Calculated properties

crystal  space group  case  method  remark  result  observed
galaxite (Al₂MnO₄)  -  Fe replacing Mn, 1 in every 8 substituted  AM05  -  M_tot per cell 1.001 Bohr magnetons; largest local magnetic moment (spin contribution) 4.327 Bohr magnetons  -
Al₂LaO₆Y  Imm2  -  DFT-PBE  -  calculated max. energy gap near EF 4.180 eV; calculated occupied-unoccupied gap 4.180 eV  -
SSeZr  P3m1  2D sheet, 2-layer  HSE06@PBE  -  calculated Eg 1.40 eV  SSeZr (P-3m1): band gap 1.46 eV (single crystal, n-type, approximate)
NbGeSb  P4/nmm  As substituting for Sb, 1 in 8  DFT-PBE  -  DOS within ~0.4 eV of EF 0.274 states/eV per atom  -
AlGa₃P₄  Amm2  In replacing Ga (site 2 of 2), 1 in every 12 substituted  r2SCAN+D3(BJ)  doubtful: it includes the strain energy of another functional's geometry  ΔE_sub 0.42 eV  -
In2AlGaP2As2  C2  -  PET-OMat-S (machine-learned potential)  -  alloy formation enthalpy from the I212121 parent compounds InGaPAs and InAlPAs 0.756 meV atom⁻¹  -
Mo  -  (110) surface plane, 13.4 Å thick film  DFT-PBE  -  surface energy per unit area 2.81 J m⁻²  Mo (Im-3m): mean surface energy 1.96 J/m² (at melting point)
AsBrV  P3m1  2D sheet, 1 monolayer  PBE+D2  -  net spin moment 0.33 μ_B/atom  -
zinc-blende GeSi  -  (110) surface plane, H-capped slab of thickness 4.0 Å  DFT-PBE  -  electron affinity χ 2.88 eV  -
CuTa₃  Pm3̄m  (111) surface plane, 9.3 Å thick film  DFT-PBE  -  work function φ 4.64 eV  -
AgCu₄Rh₃  P3m1  -  DFT (LDA)  doubtful  largest local magnetic moment (spin contribution) 0.000 Bohr magnetons  -
GeRh  Pnma  (001) surface plane, 6.5 Å thick film  DFT-PBEsol  -  mean nearest-neighbor separation 2.436 Å; film thickness measured between the outermost atomic centers 5.442 Å; minimum distance between any two atoms 2.430 Å  -
Pt3PdBi8  R-3  (0001) surface, 11.7 Å film  DFT-PBE  -  mean nearest-neighbor separation 2.772 Å; film thickness measured between the outermost atomic centers 10.14 Å; minimum distance between any two atoms 2.713 Å  -
IrSi₂Ti  P2₁/m  -  DFT-PBEsol  -  calculated Eg 0.00 eV  -
2H-CSi  P6₃mc  B replacing C, doped at 1 in 18, biaxially strained by -0.75% in the (0001) plane  DFT-PBEsol  -  a-axis lattice constant 3.052 Å; cell length c 5.096 Å; doped-site bond distance d_avg, averaged over the 4 nearest neighbours 1.929 Å; ΔV_atom/V_atom 0.814 %  -
zircon LuO₄V  -  (110) surface plane, 4.9 Å thick film  DFT-PBEsol  -  calculated direct gap Eg,dir 3.041 eV  bulk LuO4V (I41/amd): band gap 3.8 eV (single crystal)
β-GaSe  P63/mmc  -  r2SCAN+D3(BJ)  -  mean atomic volume 24.6 Å³/atom  volume 24.24 Å³/atom (diffraction)
NiAs-type CrSb  -  (112̄0) surface plane, 8.0 Å thick film  PET-OMat-S (machine-learned potential)  -  surface energy per unit area 1.00 J m⁻²  -
CoNiGeSi  Pmc21  -  PET-OMat-S (machine-learned potential)  -  shear modulus (VRH average) 69.49 GPa; E_VRH 182.3 GPa; Voigt-Reuss-Hill Poisson ratio ν_VRH 0.311; longitudinal sound velocity vl (polycrystalline) 5.962 km/s; polycrystalline transverse sound velocity 3.119 km/s; Debye temperature from elastic wave velocities 445.4 K  -
AsIn₃Sb₂  Imm2  (010) surface plane, 6.8 Å thick film  revTPSS  -  electron affinity χ 4.45 eV  -
AgInLi₂  F4̄3m  (110) surface plane, 6.9 Å thick film  DFT-PBEsol  -  calculated Eg 0.00 eV  -
GeNi₂Si  Pmn2₁  (010) surface plane, 16.0 Å thick film  DFT-PBE  -  DOS within ~0.2 eV of EF 0.450 states/eV per atom  -
3R-S₂W  R3m  2D sheet, 2-layer  DFT-HSE06  doubtful  ionization energy 5.63 eV  S2W (R3m): ionisation energy 5.74 eV (film, 1 layer)
Br₂Sr  Pnma  neutral Sr self-interstitial, 24-site supercell  HSE06@PBE  -  calculated max. energy gap near EF 3.707 eV; calculated occupied-unoccupied gap 1.171 eV  -
NTi  -  -  PBE+rVV10L  doubtful: it includes the strain energy of another functional's geometry  heat of formation -1.83 eV/atom  formation enthalpy -337.86 kJ/mol (298 K)
Al₂NiRh  P4/mmm  -  r2SCAN+rVV10  -  calculated Eg 0.00 eV  -
GeHfO₈SiSn  C2  -  PBE0@PBE  -  calculated Eg 5.30 eV  -
Ag₂BaS₄Ti  I222  -  DFT-r2SCAN  -  heat of formation -1.29 eV/atom  -
orthorhombic O₅V₂  Pmmn  -  HSEsol  -  calculated direct gap Eg,dir 3.566 eV  smallest direct gap 2.3 eV (powder, diffuse reflectance)
Fe  Fm-3m  (111) surface, 13.8 Å film  SCAN  doubtful  DOS within ~0.2 eV of EF 1.711 states/eV per atom  -
scheelite-type GeHfO₄  -  (001) surface plane, 5.3 Å thick film  DFT-r2SCAN  doubtful: it includes the strain energy of another functional's geometry  surface energy per unit area 1.19 J m⁻²  -
GeSi₃  R3m  neutral Ge vacancy defect, +1.5% biaxial strain in the (0001) plane (cubic {111}), 28-atom supercell  DFT-PBEsol  doubtful  M_tot per cell 0.000 Bohr magnetons  -